Computed values

| Compound | Space group | System | Functional | Remark | Result | experiment |
|---|---|---|---|---|---|---|
| hexagonal B₅InN₆ | P-6m2 | - | LDA | doubtful: it includes the strain energy of another functional's geometry | E_form 0.2 eV atom⁻¹ | - |
| Ga6N5As | P3m1 | - | MACE-MPA-0 (machine-learned potential) | - | incompressibility 112 GPa | - |
| orthorhombic Al₅As₂P₃ | Imm2 | - | PBEsol | - | lowest Γ-point phonon frequency excluding acoustic modes (imaginary reported as negative) 82.65 cm-1 | - |
| cubic MoRuTaW | F-43m | +1% isotropic strain within the (001) plane | PBEsol | - | calculated band gap 0.0 eV | - |
| cubic Cl₃CsIRb₃ | Pm-3m | - | HSE06@PBE | - | calculated band gap 5.4 eV | - |
| monoclinic titanium orthosilicate | C2 | +1% isotropic strain within the (010) plane | PBEsol | doubtful | harmonic mean of the directional hole effective masses 1.989 m0 | - |
| monoclinic Si₅Sn | P2₁/m | +2% biaxial strain parallel to (001), zero out-of-plane strain | PET-MAD-S 1.6 (machine-learned potential) | - | E_strain 9.951 meV/atom; half-trace of the in-plane stress tensor (compression negative) 3.449 GPa | - |
| hexagonal S₄TaTi | P-6m2 | - | rev-vdW-DF2 | - | calculated band gap 0.0 eV | - |
| Zr2N2S | P63/mmc | - | PBEsol | - | static dielectric constant κ 22 | - |
| KLaTi2O6 | Fm-3m | - | GW (G₀W₀@PBEsol) | - | calculated min. direct gap 3.268 eV | - |
| ZrSiC2 | R3m | - | PBEsol | - | lowest Γ-point phonon frequency excluding acoustic modes (imaginary reported as negative) 128.7 cm-1 | - |
| WS2 | - | sheet | HSE06 | - | calculated band gap 2.5 eV | - |
| rhombohedral AsGaInP | R3m | - | GFN1-xTB (tight binding) | - | lowest Γ-point phonon frequency excluding acoustic modes (imaginary reported as negative) 34.84 cm-1 | - |
| tetragonal Ge₄InLa₄Sn | P4/m | - | SevenNet-0 (machine-learned potential) | - | E_form -0.8 eV atom⁻¹ | - |
| δ-MoN | P63mc | - | TPSS | - | V/N 10 Å³ per atom | volume 10.01 Å³/atom (diffraction) |
| PtZrTiS6 | - | sheet, +1.5% biaxial strain in its plane | HSE06 | - | IP 6.9 eV | - |
| GaAlN2 | R3m | +3% biaxial strain in the (11-20) plane | PBEsol | - | out-of-plane strain normal to (11-20) -1.390 % | - |
| orthorhombic Ba₃O₉PbTi₂ | Cmmm | - | optB88-vdW | - | electron effective mass m* 0.48 m0 | - |
| BaMn2Sb2 | I4/mmm | on the lattice of BaMn2As2 | LDA | - | magnetic moment 0.0 μ_B/atom | - |
| monoclinic Ge₅SiSn₂ | Pm | +1.5% [100] uniaxial strain | GFN1-xTB (tight binding) | - | E_strain 1.089 meV/atom; uniaxial stress (tension positive) 0.967 GPa | - |
| GePb₃Se₄ | - | sheet | r2SCAN | doubtful | IP 4.0 eV | - |
| orthorhombic FeHSe₂ | Pnnm | - | LDA | - | V/N 13 Å³ per atom | - |
| monoclinic GaInO₆Sc₂ | Cm | +2.4% isotropic strain within the (001) plane | mBJ | - | electron effective mass m* 0.71 m0 | - |
| orthorhombic Ba₂BiNbO₆ | Pmm2 | - | PBEsol | - | calculated min. direct gap 2.247 eV | Ba2BiNbO6 (double perovskite, R-3): smallest direct gap 3.24 eV (film, UV-vis transmission and reflection) |